PET-OMAD-S (machine-learned potential) gives rhombohedral Ge₉Sn₅ (R3m, no. 160) a bulk elastic modulus of 52 GPa. PBEsol gives Sc2SeS2 (Fdd2) a computed band gap of 0.6 eV. r²SCAN predicts that HfTi3C2N2 (I4/mmm) has a ρph(300 K) in the ab plane of 23.85 μΩ-cm, a ρc (phonon-limited, 300 K) of 15.55 μΩ-cm, an electron-phonon coupling strength λ of 0.587 and a conduction-electron mean free path at 300 K of 5.424 nm. PBEsol gives monoclinic BaAl₂O₄ (barium aluminum oxide) (C2, no. 5) (-1.2% uniaxial strain along [001]) a computed lowest direct band-gap energy E_dir of 4.237 eV. In the lab, BaAl2O4 (P63) shows an optical gap of 6.5 eV (roughly, at 10 K, by ultraviolet excitation spectroscopy, on a powder). PBEsol predicts that monoclinic CsKAgSb (cesium potassium silver antimonide) (P2₁/m, no. 11) (-3.6% biaxial strain in the (001) plane) has a lowest q = 0 optical phonon frequency ν_opt (minus sign if imaginary) of 40.79 cm-1. PET-OMAD-S (machine-learned potential) predicts that trigonal CuInSe₂ (copper indium selenide) (P3m1, no. 156) has a GH of 18.56 GPa, a modulus of elasticity (Hill average) of 50.11 GPa, a relative total energy (I-42d phase taken as zero) of 52.45 meV atom⁻¹, a Poisson's ratio (Voigt–Reuss–Hill average) of 0.350, a longitudinal wave velocity of the polycrystalline aggregate of 3.721 km/s and an isotropic aggregate VS of 1.787 km/s. Experiment gives CuInSe2 (I-42d) a shear modulus of 21.81 GPa (polycrystal, 295 K, from pulse-echo speeds of sound), a Poisson's ratio of 0.35 (polycrystal, 295 K, from pulse-echo speeds of sound) and a longitudinal speed of sound of 4.143 km/s (polycrystal, 295 K, ultrasonic pulse-echo). Experiment gives CuInSe2 (chalcopyrite, I-42d) a Young's modulus of 68.8 GPa (ultrasound). Experiment gives CuInSe2 (diamond-like, I-42d) a transverse speed of sound of 2.1 km/s (literature experiment). PET-MAD-S 1.6 (machine-learned potential) gives Pb3Zn2Te5 (I-4m2) a volume of 39 Å³ per atom. TM predicts that rutile MoO₂ (P4₂/mnm, no. 136) has a net magnetization of 0.7 μB per atom. r²SCAN predicts that monoclinic Si₃GeC₆ (Cm, no. 8) (-1.5% biaxial strain in the (100) plane) has an E_strain of 7.300 meV atom⁻¹ and an average of the two in-plane principal stresses (tension taken as positive) of -7.854 GPa. HSE06 predicts that orthorhombic Ca-Al-In compound Ca₂Al₂In (Immm, no. 71) has an enthalpy of formation of -0.3 eV per atom. HSE06 predicts that trigonal MoNb₂AlC₂ (molybdenum niobium aluminum carbide) (P3m1, no. 156) has a computed band gap of 0.0 eV. r²SCAN gives Sr2ZnSbAs (Cmc21) a mass per unit volume of 4.811 g/cm^3, a ⟨dNN⟩ of 2.772 Å, a length of lattice vector a of 4.427 Å, a b lattice parameter of 18.60 Å, a unit-cell parameter c of 7.330 Å and an average Sb-site bond length (2 nearest neighbors) of 2.640 Å. r²SCAN gives tetragonal Ni₂CuSi (nickel copper silicide) (I4/mmm, no. 139) a mass per unit volume of 8.091 g/cm^3, a ⟨dNN⟩ of 2.437 Å, a length of lattice vector a of 3.634 Å and an average Si-site bond length (12 nearest neighbors) of 2.481 Å. HISS predicts that CaAuZn2Ge (I4mm) has a computed band gap of 0.0 eV. PET-OMat-S (machine-learned potential) predicts that monoclinic Sr-Cd-In compound Sr₂CdIn₃ (Cm, no. 8) has an enthalpy of formation of -0.5 eV per atom. HISS gives orthorhombic Fe-Co compound FeCo (Amm2, no. 38) (remark: doubtful: it relaxed to a cell whose proportions differ from the given one's by over 8%) a density of states within about 0.4 eV of the Fermi energy of 0.201 states/eV per atom, a spin polarisation in the vicinity of the Fermi level of 3.46 %, a largest on-site spin moment of 3.274 Bohr magnetons and an enthalpy of mixing ΔH_mix with respect to pure P63/mmc cobalt and P63/mmc iron of -1386 meV atom⁻¹. Experiment gives FeCo (CuZn type, Pm-3m) an ordered moment of 3 μB (for Fe, ordered state). LDA gives orthorhombic Li₂PbSe₃ (lithium lead selenide) (Imm2, no. 44) (remark: doubtful: it relaxed to a cell whose proportions differ from the given one's by over 8%; without LO-TO splitting) a highest optical phonon frequency at Γ of 423 cm-1. MACE-MPA-0 (machine-learned potential) gives tetragonal Ta-Nb-Pd compound TaNb₂Pd₃ (P4/mmm, no. 123) an enthalpy of formation of -0.3 eV per atom. SevenNet-0+D3(BJ) (machine-learned potential) predicts that monoclinic Pb₂CaMoO₆ (lead calcium molybdenum oxide) (C2/m, no. 12) (remark: without LO-TO splitting) has a highest optical phonon frequency at Γ of 720 cm-1. mBEEF predicts that monoclinic Y₂Sc₂Se₃S (Pm, no. 6) has a volume of 22 Å³ per atom. PET-MAD-S 1.6 (machine-learned potential) predicts that wurtzite AlP (P63mc) has a volume of 21 Å³ per atom. vdW-DF3-opt1 predicts that tetragonal Ti-In-Ga compound Ti₃InGa₂ (P4/mmm, no. 123) has a density of states within about 0.2 eV of the Fermi energy of 0.753 states/eV per atom. OFR2 predicts that cubic BaLaGa₂O₆ (barium lanthanum gallium oxide) (Fm-3m, no. 225) has a density of states within about 0.2 eV of the Fermi energy of 0.953 states/eV per atom. PBEsol predicts that rhombohedral CdHfO₃ (cadmium hafnium oxide) (R3c, no. 161) has a highest zone-center phonon frequency of the computed cell of 757.5 cm-1.